Calculated properties

DFT-r2SCAN run on Ni4DyB (P6/mmm, no. 191) (remark: metallic, and in good metals electrons carry most of the heat) finished: electronic contribution to the thermal conductivity at room temperature (Wiedemann–Franz law) = 40 W/mK, K/G = 2.09, v_l = 5.57 km/s, transverse sound velocity = 3.01 km/s, Debye sound velocity v_D = 3.36 km/s, characteristic Debye temperature Θ = 436 K, glass limit of κ_lat = 1.2 W/mK
DFT-r2SCAN run on LaAgIn3 (I4mm) (remark: metallic, and in good metals electrons carry most of the heat) finished: electronic contribution to the thermal conductivity at room temperature (Wiedemann–Franz law) = 28 W/mK, K/G = 2.24, v_l = 3.69 km/s, transverse sound velocity = 1.96 km/s, Debye sound velocity v_D = 2.19 km/s, characteristic Debye temperature Θ = 221 K, glass limit of κ_lat = 0.49 W/mK
DFT-r2SCAN run on ordered Hf1.5Zr0.5N (C2/m, no. 12) (remark: metallic, and in good metals electrons carry most of the heat) finished: electronic contribution to the thermal conductivity at room temperature (Wiedemann–Franz law) = 12 W/mK, K/G = 1.81, v_l = 5.20 km/s, transverse sound velocity = 2.94 km/s, Debye sound velocity v_D = 3.27 km/s, characteristic Debye temperature Θ = 388 K, glass limit of κ_lat = 0.98 W/mK
DFT-r2SCAN run on Ag3Zn5 (Cmmm) (remark: metallic, and in good metals electrons carry most of the heat) finished: electronic contribution to the thermal conductivity at room temperature (Wiedemann–Franz law) = 120 W/mK, K/G = 4.00, v_l = 3.96 km/s, transverse sound velocity = 1.72 km/s, Debye sound velocity v_D = 1.94 km/s, characteristic Debye temperature Θ = 233 K, glass limit of κ_lat = 0.67 W/mK
r2SCAN+rVV10 run on BaBi3 (Pm-3m) (remark: metallic, and in good metals electrons carry most of the heat) finished: electronic thermal conductivity at room temperature from the Wiedemann–Franz law (PBEsol+SOC) = 8.6 W/mK, K/G = 2.51, v_l = 2.69 km/s, transverse sound velocity = 1.38 km/s, Debye sound velocity v_D = 1.54 km/s, characteristic Debye temperature Θ = 143 K, glass limit of κ_lat = 0.29 W/mK
r2SCAN+rVV10 run on TaBa2O4 (I4/mmm, no. 139) (remark: metallic, and in good metals electrons carry most of the heat) finished: charge-carrier thermal conductivity LσT at room temperature calculated with r²SCAN = 21 W/mK, K/G = 1.95, v_l = 3.37 km/s, transverse sound velocity = 1.86 km/s, Debye sound velocity v_D = 2.07 km/s, characteristic Debye temperature Θ = 222 K, glass limit of κ_lat = 0.51 W/mK
DFT-r2SCAN run on Pt2Nd3 (R-3, no. 148) (remark: metallic, and in good metals electrons carry most of the heat) finished: electronic contribution to the thermal conductivity at room temperature (Wiedemann–Franz law) = 3.5 W/mK, K/G = 5.60, v_l = 2.95 km/s, transverse sound velocity = 1.12 km/s, Debye sound velocity v_D = 1.27 km/s, characteristic Debye temperature Θ = 127 K, glass limit of κ_lat = 0.33 W/mK
DFT-r2SCAN run on Ag5MgCa (I-4m2, no. 119) (remark: metallic, and in good metals electrons carry most of the heat) finished: electronic contribution to the thermal conductivity at room temperature (Wiedemann–Franz law) = 100 W/mK, K/G = 3.03, v_l = 3.77 km/s, transverse sound velocity = 1.81 km/s, Debye sound velocity v_D = 2.03 km/s, characteristic Debye temperature Θ = 224 K, glass limit of κ_lat = 0.56 W/mK
DFT-r2SCAN run on Be13Ca (Fm-3c, no. 226) (remark: metallic, and in good metals electrons carry most of the heat) finished: electronic contribution to the thermal conductivity at room temperature (Wiedemann–Franz law) = 46 W/mK, K/G = 0.79, v_l = 11.8 km/s, transverse sound velocity = 8.08 km/s, Debye sound velocity v_D = 8.79 km/s, characteristic Debye temperature Θ = 1232 K, glass limit of κ_lat = 3.4 W/mK
DFT-r2SCAN run on NiYB4 (I4/mmm, no. 139) (remark: metallic, and in good metals electrons carry most of the heat) finished: electronic contribution to the thermal conductivity at room temperature (Wiedemann–Franz law) = 22 W/mK, K/G = 1.33, v_l = 8.62 km/s, transverse sound velocity = 5.29 km/s, Debye sound velocity v_D = 5.83 km/s, characteristic Debye temperature Θ = 806 K, glass limit of κ_lat = 2.3 W/mK
DFT-r2SCAN run on Ru5W (P-62m, no. 189) (remark: metallic, and in good metals electrons carry most of the heat) finished: electronic contribution to the thermal conductivity at room temperature (Wiedemann–Franz law) = 45 W/mK, K/G = 1.71, v_l = 6.60 km/s, transverse sound velocity = 3.78 km/s, Debye sound velocity v_D = 4.20 km/s, characteristic Debye temperature Θ = 521 K, glass limit of κ_lat = 1.4 W/mK
r2SCAN+rVV10 run on Sn3Te (P4/mmm) (remark: metallic, and in good metals electrons carry most of the heat) finished: κ_e at room temperature (Wiedemann–Franz, PBEsol) = 42 W/mK, K/G = 1.76, v_l = 3.65 km/s, transverse sound velocity = 2.08 km/s, Debye sound velocity v_D = 2.31 km/s, characteristic Debye temperature Θ = 223 K, glass limit of κ_lat = 0.46 W/mK
DFT-r2SCAN run on BaY2S3 (P-3m1) (remark: metallic, and in good metals electrons carry most of the heat) finished: electronic contribution to the thermal conductivity at room temperature (Wiedemann–Franz law) = 26 W/mK, K/G = 1.72, v_l = 5.38 km/s, transverse sound velocity = 3.08 km/s, Debye sound velocity v_D = 3.42 km/s, characteristic Debye temperature Θ = 352 K, glass limit of κ_lat = 0.77 W/mK
DFT-r2SCAN run on GaCuY2 (P4/mmm, no. 123) (remark: metallic, and in good metals electrons carry most of the heat) finished: electronic contribution to the thermal conductivity at room temperature (Wiedemann–Franz law) = 18 W/mK, K/G = 1.81, v_l = 4.62 km/s, transverse sound velocity = 2.60 km/s, Debye sound velocity v_D = 2.90 km/s, characteristic Debye temperature Θ = 308 K, glass limit of κ_lat = 0.70 W/mK
DFT-r2SCAN run on Y3HfZn4 (P4/mmm) (remark: metallic, and in good metals electrons carry most of the heat) finished: electronic contribution to the thermal conductivity at room temperature (Wiedemann–Franz law) = 11 W/mK, K/G = 1.85, v_l = 4.36 km/s, transverse sound velocity = 2.44 km/s, Debye sound velocity v_D = 2.72 km/s, characteristic Debye temperature Θ = 292 K, glass limit of κ_lat = 0.67 W/mK
DFT-r2SCAN run on Ni4BP (P4/mmm, no. 123) (remark: metallic, and in good metals electrons carry most of the heat) finished: electronic contribution to the thermal conductivity at room temperature (Wiedemann–Franz law) = 74 W/mK, K/G = 2.91, v_l = 6.66 km/s, transverse sound velocity = 3.23 km/s, Debye sound velocity v_D = 3.63 km/s, characteristic Debye temperature Θ = 494 K, glass limit of κ_lat = 1.5 W/mK
DFT-r2SCAN run on V6GeAs (Pm-3, no. 200) (remark: metallic, and in good metals electrons carry most of the heat) finished: electronic contribution to the thermal conductivity at room temperature (Wiedemann–Franz law) = 8.1 W/mK, K/G = 2.06, v_l = 6.86 km/s, transverse sound velocity = 3.72 km/s, Debye sound velocity v_D = 4.15 km/s, characteristic Debye temperature Θ = 524 K, glass limit of κ_lat = 1.4 W/mK
DFT-r2SCAN run on AlTi3CN MAX phase (P-3m1, no. 164) (remark: metallic, and in good metals electrons carry most of the heat) finished: electronic contribution to the thermal conductivity at room temperature (Wiedemann–Franz law) = 15 W/mK, K/G = 1.30, v_l = 9.01 km/s, transverse sound velocity = 5.55 km/s, Debye sound velocity v_D = 6.12 km/s, characteristic Debye temperature Θ = 790 K, glass limit of κ_lat = 2.1 W/mK [measured: AlTi3CN (312 MAX phase, P63/mmc): transverse speed of sound 5514 m/s, Debye temperature 685 K (calorimetric); AlTi3CN (alloy, P63/mmc): longitudinal speed of sound 9.092 km/s (99% dense, resonant ultrasound spectroscopy)]
DFT-r2SCAN run on IrNb (P4/mmm, no. 123) (remark: metallic, and in good metals electrons carry most of the heat) finished: electronic thermal conductivity at room temperature from the Wiedemann–Franz law (PBEsol+SOC) = 43 W/mK, K/G = 2.53, v_l = 5.31 km/s, transverse sound velocity = 2.70 km/s, Debye sound velocity v_D = 3.03 km/s, characteristic Debye temperature Θ = 359 K, glass limit of κ_lat = 0.95 W/mK
DFT-r2SCAN run on InAu4Ag (C2/m, no. 12) (remark: metallic, and in good metals electrons carry most of the heat) finished: electronic contribution to the thermal conductivity at room temperature (Wiedemann–Franz law) = 88 W/mK, K/G = 7.20, v_l = 3.13 km/s, transverse sound velocity = 1.07 km/s, Debye sound velocity v_D = 1.22 km/s, characteristic Debye temperature Θ = 138 K, glass limit of κ_lat = 0.43 W/mK
DFT-r2SCAN run on rutile IrO2 (remark: metallic, and in good metals electrons carry most of the heat) finished: electronic contribution to the thermal conductivity at room temperature (Wiedemann–Franz law) = 85 W/mK, K/G = 2.76, v_l = 6.16 km/s, transverse sound velocity = 3.05 km/s, Debye sound velocity v_D = 3.42 km/s, characteristic Debye temperature Θ = 463 K, glass limit of κ_lat = 1.4 W/mK
DFT-r2SCAN run on B2 FeSi (remark: metallic, and in good metals electrons carry most of the heat) finished: electronic contribution to the thermal conductivity at room temperature (Wiedemann–Franz law) = 59 W/mK, K/G = 1.97, v_l = 8.16 km/s, transverse sound velocity = 4.49 km/s, Debye sound velocity v_D = 5.00 km/s, characteristic Debye temperature Θ = 688 K, glass limit of κ_lat = 2.0 W/mK [measured: FeSi (P213): Debye temperature 690 K (from elastic constants, ultrasonic elastic constants)]
DFT-r2SCAN run on Al2Pd2Sc (C2/m, no. 12) (remark: metallic, and in good metals electrons carry most of the heat) finished: κ_e at room temperature (Wiedemann–Franz, PBEsol) = 19 W/mK, K/G = 2.08, v_l = 5.54 km/s, transverse sound velocity = 3.00 km/s, Debye sound velocity v_D = 3.34 km/s, characteristic Debye temperature Θ = 389 K, glass limit of κ_lat = 0.98 W/mK
DFT-r2SCAN run on InPd8Te2 (C2/m, no. 12) (remark: metallic, and in good metals electrons carry most of the heat) finished: electronic contribution to the thermal conductivity at room temperature (Wiedemann–Franz law) = 36 W/mK, K/G = 3.77, v_l = 3.83 km/s, transverse sound velocity = 1.70 km/s, Debye sound velocity v_D = 1.91 km/s, characteristic Debye temperature Θ = 221 K, glass limit of κ_lat = 0.60 W/mK
DFT-r2SCAN run on In3AgPd2Y3 (P-62m, no. 189) (remark: metallic, and in good metals electrons carry most of the heat) finished: electronic contribution to the thermal conductivity at room temperature (Wiedemann–Franz law) = 21 W/mK, K/G = 2.34, v_l = 4.24 km/s, transverse sound velocity = 2.21 km/s, Debye sound velocity v_D = 2.48 km/s, characteristic Debye temperature Θ = 262 K, glass limit of κ_lat = 0.61 W/mK
DFT-r2SCAN run on B19 PtMo (remark: metallic, and in good metals electrons carry most of the heat) finished: electronic contribution to the thermal conductivity at room temperature (Wiedemann–Franz law) = 41 W/mK, K/G = 1.98, v_l = 5.57 km/s, transverse sound velocity = 3.06 km/s, Debye sound velocity v_D = 3.41 km/s, characteristic Debye temperature Θ = 411 K, glass limit of κ_lat = 1.1 W/mK
DFT-r2SCAN run on Ti6Ga2P (P-62m) (remark: metallic, and in good metals electrons carry most of the heat) finished: electronic contribution to the thermal conductivity at room temperature (Wiedemann–Franz law) = 18 W/mK, K/G = 1.68, v_l = 6.85 km/s, transverse sound velocity = 3.94 km/s, Debye sound velocity v_D = 4.38 km/s, characteristic Debye temperature Θ = 519 K, glass limit of κ_lat = 1.3 W/mK
DFT-r2SCAN run on HfRh2Zn (Fm-3m) (remark: metallic, and in good metals electrons carry most of the heat) finished: electronic contribution to the thermal conductivity at room temperature (Wiedemann–Franz law) = 52 W/mK, K/G = 2.42, v_l = 5.02 km/s, transverse sound velocity = 2.59 km/s, Debye sound velocity v_D = 2.90 km/s, characteristic Debye temperature Θ = 350 K, glass limit of κ_lat = 0.93 W/mK
DFT-r2SCAN run on Ir2Ti (Cmmm, no. 65) (remark: metallic, and in good metals electrons carry most of the heat) finished: κ_e at room temperature (Wiedemann–Franz, PBEsol) = 49 W/mK, K/G = 2.04, v_l = 5.37 km/s, transverse sound velocity = 2.93 km/s, Debye sound velocity v_D = 3.26 km/s, characteristic Debye temperature Θ = 398 K, glass limit of κ_lat = 1.0 W/mK
DFT-r2SCAN run on Sc3VRu4 (P4/mmm) (remark: metallic, and in good metals electrons carry most of the heat) finished: electronic contribution to the thermal conductivity at room temperature (Wiedemann–Franz law) = 110 W/mK, K/G = 2.26, v_l = 5.95 km/s, transverse sound velocity = 3.14 km/s, Debye sound velocity v_D = 3.51 km/s, characteristic Debye temperature Θ = 419 K, glass limit of κ_lat = 1.1 W/mK
DFT-r2SCAN run on Zn4Ag8Ca (I4/mmm, no. 139) (remark: metallic, and in good metals electrons carry most of the heat) finished: electronic contribution to the thermal conductivity at room temperature (Wiedemann–Franz law) = 88 W/mK, K/G = 3.38, v_l = 3.85 km/s, transverse sound velocity = 1.77 km/s, Debye sound velocity v_D = 2.00 km/s, characteristic Debye temperature Θ = 230 K, glass limit of κ_lat = 0.61 W/mK
DFT-r2SCAN run on BiNbTi2 (P4/mmm, no. 123) (remark: metallic, and in good metals electrons carry most of the heat) finished: κ_e at room temperature (Wiedemann–Franz, PBEsol) = 25 W/mK, K/G = 2.01, v_l = 4.90 km/s, transverse sound velocity = 2.68 km/s, Debye sound velocity v_D = 2.99 km/s, characteristic Debye temperature Θ = 334 K, glass limit of κ_lat = 0.80 W/mK